According to r2SCAN+rVV10, Ag1 Br6 Fe1 K2 [P2<sub>1</sub>/c, monoclinic] has a largest local moment of 3.89 μB, a saturation magnetization of 0.00 T and an energetic preference for ferromagnetism over the lowest-lying alternative ordering of -45 meV per magnetic atom.
According to r2SCAN, As2 Ba1 O6 [C2/c, monoclinic] has a B<sub>0</sub> of 69 GPa.
At the PBE level, Ge1 O2 [I-43m, cubic] shows a formation enthalpy of -1.58 eV/atom. In experiments on Ge1 O2 (phase not stated), the formation enthalpy is -580 kJ/mol (298 K).
At the r2SCAN+U level, WMo2O6 [P42nm] shows a cell volume per atom of 11.7 Å³ per atom.
At the PBE level, Ba2 Bi3 [Immm, orthorhombic] shows a cell volume per atom of 39.7 Å³ per atom. When it is measured, the volume is 38.43 Å³/atom (293 K, diffraction).
According to r2SCAN, B6 Ce1 Fe1 Ru1 [Imm2, orthorhombic] has a G of 165 GPa and a Young modulus of 407 GPa.
According to r2SCAN, HfP2S6 [Fdd2] has a magnetization M of 0.00 μ_B/atom.
According to optB86b-vdW, SbTeI [Pnma] has a formation enthalpy of -0.21 eV/atom. In experiments on SbTeI (C2/m), the formation enthalpy is -55.9 kJ/mol (at 298 K, by electromotive force measurements).
According to r2SCAN, Li2CrN2 [P-3m1] has a ρ of 3.74 g/cm^3, a formation energy with respect to competing phases of 174 meV per atom, a cohesion energy of 3.88 eV/atom and a DOS(E<sub>F</sub>) of 0.51 per eV per atom.
At the r2SCAN+rVV10 level, Au1 Cs1 Hf1 S1 Se2 [Cmcm, orthorhombic] shows a ρ of 7.40 g/cm^3, a formation energy with respect to competing phases of 85 meV per atom and a cohesion energy of 4.49 eV/atom.
According to optB86b-vdW, PdPtI4 [P-1] has a cell volume per atom of 32.6 Å³ per atom.
At the r2SCAN level, Cu4 Li1 Zr2 [R-3m, rhombohedral] shows a cell volume per atom of 15.3 Å³ per atom.
At the r2SCAN level, Cl2 Cr4 Cu2 Se5 Te1 [P2<sub>1</sub>, monoclinic] shows a ρ of 5.27 g/cm^3, a formation energy with respect to competing phases of 35 meV per atom and a cohesion energy of 3.58 eV/atom.
At the PBE level, Ga1 Li1 Sn1 [F-43m, cubic] shows a formation enthalpy of -0.21 eV/atom.
At the r2SCAN level, LaPdZn4Ge2 [P4/mmm] shows a cell volume per atom of 18.6 Å³ per atom.
At the PBE level, B2 Hf2 O1 Sc1 [Cmmm, orthorhombic] shows a formation enthalpy of -1.41 eV/atom.